Calculated properties

Ba2YTaO6 (barium yttrium tantalate) (Fm-3m), under uniaxial strain of +1% in the [110] direction by PBE => minimum optical phonon frequency ω_min at the Γ point (imaginary modes negative) -86.35 cm-1, ε∞ (isotropic average) 4.606, long-wavelength refractive index n∞ averaged over polarisation directions 2.146
InSb (indium antimonide) (P4/mmm), 1 GPa by PBEsol => volume 27.5 A^3/atom [lab value: InSb (F-43m) at ambient pressure: volume 33.85 Å³/atom (diffraction)]
GeSc4Te7 (P-3m1) by r2SCAN => orientationally averaged effective hole mass (harmonic average) 0.385 m_0
Sn2S3Se (Imm2), -2.4% uniaxial strain along [100] by r2SCAN => largest Sn–ligand distance in the first coordination shell 2.705 Å, average lateral strain 0.531 %
ordered NiAs0.5Sb0.5 (P-6m2), 4 GPa by PBEsol+SOC => near-Fermi-level density of states (DOS, window half-width ≈ 0.2 eV) 0.493 states/eV per atom, Fermi velocity averaged over the Fermi surface 5.863 10⁵ m/s
klockmannite CuSe (P63/mmc), started as P63/mmc by PBE+D3(BJ) => volume 19.6 A^3/atom [lab value: volume 19.31 Å³/atom (diffraction)]
ordered Sn0.5Si0.5O2 (Cmmm), +3.6% [100]/[001] shear strain by HSE06@PBE => calculated Eg 3.65 eV
W2SSe3 (Pmn21) by HSE06@PBE => calculated Eg 1.41 eV
L12 lanthanum tristannide (Pm-3m), +2.25% uniaxial deformation along [001], cell otherwise fixed by r2SCAN => minimum optical phonon frequency ω_min at the Γ point (imaginary modes negative) 29.33 cm-1
ReS4W (P-6m2) by r2SCAN+rVV10 => near-Fermi-level density of states (DOS, window half-width ≈ 0.2 eV) 0.577 states/eV per atom
AlLaO6Sc2 (R3), 3 GPa by PBE => orientationally averaged effective hole mass (harmonic average) 2.088 m_0
F6LaLu (P2/m), with the lattice vectors of YLuF6 by PBEsol (remark: without LO-TO splitting) => maximum zone-center phonon frequency (no LO-TO splitting) 574 cm-1
AgScTe2 (P-4m2), 1 GPa by HSE06 => calculated direct band gap 2.627 eV
NSn2Te (Pmm2) by SevenNet-l3i5 (machine-learned potential) => volume 22.7 A^3/atom
GeN2OSi (Cc) by PBE => unit cell dimension a 9.211 Å, b lattice parameter 5.688 Å, c 5.030 Å, volumetric mass density 3.648 g cm⁻³, mean nearest-neighbour distance 1.707 Å, lattice parameter β (conventional cell) 90.71 °
PdPtSe3Te (Pc), under biaxial strain of +3% in the (001) plane, other dimensions fixed by rev-vdW-DF2 => mean nearest-neighbour distance 2.497 Å, smallest first-neighbour distance of tellurium 2.594 Å, largest Te–ligand distance in the first coordination shell 2.646 Å